DFT results

Compound; Space group; System; Method; Volume [Å³/atom]; experiment
Ba3O9Ti2Zr; No. 65; -; DFT (r2SCAN); 13; -
C2TaZr; No. 129; -; SevenNet-l3i5 (machine-learned potential); 12; -
Mn2As; P4/nmm; -; PET-OMat-S (machine-learned potential); 14; volume = 14.86 Å³/atom (diffraction)
S2Se2SnZr; No. 156; +2% [1-100] uniaxial strain; PBE+D3(BJ); 24; -
Ni3Pt; No. 225; -; DFT-PBE; 12; -
SnSiGe2; P-4m2; -0.75% biaxial strain in the (100) plane; SevenNet-l3i5 (machine-learned potential); 25; -
CuHgSTe; No. 156; -; DFT (LDA); 24; -
CoLiNbO4; No. 95; -; PBE+U; 12; -